Calculated properties

Compound, Space group, Case, Method, Remark, Result, lab value
mercury chromite, I4₁/amd, "(100) biaxial strain, ε = -2%", GGA-PBEsol, -, "largest spin moment on one atom 2.307 μB; energy relative to the unstrained cell 6.234 meV/atom; mean in-plane stress, positive in tension -4.367 GPa", "HgCr2O4 (Fd-3m): ordered moment 1.74 μB (for Cr, assuming a single magnetic phase, at a low temperature, by neutron diffraction, on a polycrystal)"
C26H34N4, P-1, at 3 GPa, r2SCAN+rVV10, -, mean electron effective mass 1.75 electron masses, -
Sc3Co2Zn, P4/mmm, no spin, GGA-PBEsol, -, volume 15.7 Å³ per atom, -
HgCdSeTe, R3m, -, PET-OMat-S (machine-learned potential), without LO-TO splitting, highest zone-center phonon frequency 162 cm⁻¹, -
lead zirconate titanate 50/50, Pmm2, "(001) biaxial strain, ε = +1.5%", r2SCAN+rVV10, doubtful, hole mass (harmonic mean over directions) 0.561 m_e, -
moly disulfide, R3̄m, -, r2SCAN+rVV10, -, density of states within about 0.2 eV of the Fermi level 0.452 states/eV per atom; mean Fermi velocity 3.564 10⁵ m/s, -
Ti₂Fe₂Co₂AlGa, P4̄m2, -, HSE, -, calculated band gap 1.23 eV, -
Sc-Co-Ni-Ga compound Sc₄CoNi₃Ga₈, Cm, -, r2SCAN+rVV10, -, density of states within about 0.4 eV of the Fermi level 0.474 states/eV per atom, -
iridium monosilicide, P2₁/c, "+2.4% equibiaxial strain in (001), other strain components zero", r²SCAN, -, mean distance to the nearest neighbour 2.411 Å; shortest distance from Ir to its first shell of neighbours 2.411 Å; longest distance from Ir to its first shell of neighbours 2.808 Å, -
manganese aluminum silicide Mn₃Al₂Si, Cmmm, -, GGA-PBEsol, -, net magnetic moment 1.01 μB per atom, -
LuSb₂O₄Cl, P4/mmm, -, r²SCAN, -, mean electron effective mass 0.28 electron masses, -
Ti-Mn-Fe-Pt compound TiMnFePt, Pmmm, uniaxial [001] strain of -2.4%, AM05, -, calculated band gap 0.00 eV, -
titanium(III) oxyfluoride, P4₁2₁2, -, GGA-PBEsol, -, density of states within about 0.4 eV of the Fermi level 0.605 states/eV per atom; spin polarisation near the Fermi level 62.08 %; largest spin moment on one atom 0.682 μB, -
PbGeTeO₆, P312, -, GGA-PBEsol, -, bulk modulus 111 GPa, -
Mg₂BO₃F, R3̄c, -, GGA-PBEsol, -, calculated smallest direct gap 4.893 eV, -
PdNi2B, Cmcm, -, r2SCAN-L, -, reflectance at 589 nm 63.63 %; refractive index at 589 nm 2.165; extinction coefficient at 589 nm 3.714; refractive index at 193 nm 1.469; extinction coefficient at 193 nm 1.786, -